Y2InCl7 (Pnma): theory against experiment

Volume: calculated: r²SCAN+rVV10 26.93 Å³/atom | expt.: 27.73 Å³/atom (diffraction)